DFT results

LDA gives monoclinic Sn₆S₃SeTe₂ [C2/m] a volume of 25.7 Å³/atom.

PET-OMAD-S (machine-learned potential) predicts that orthorhombic Ni₂InBi [Pmm2] (at a pressure of 4 GPa) has a volume of 16.8 Å³/atom.

PBE predicts that cubic tantalum mononitride has a volume of 10.8 Å³/atom. Experimentally, TaN (P6/mmm) has a volume of 11.31 Å³/atom (diffraction).

PBE predicts that CrCo2Cu [R-3m] has a volume of 11.1 Å³/atom.

SevenNet-0 (machine-learned potential) predicts that tetragonal LuAgTe₂ [I4/mcm] has a volume of 25.7 Å³/atom.

r²SCAN+D3(BJ) predicts that InGa5S6 [Cm] has a volume of 22.2 Å³/atom.

CHGNet 0.3.0+D3(BJ) (machine-learned potential) predicts that 1T-hafnium disulphide ((0001)-plane biaxial strain: +3%) has a volume of 22.6 Å³/atom.

MEAM (force field) predicts that L10 CoNi (at a pressure of 15 GPa) has a volume of 10.3 Å³/atom.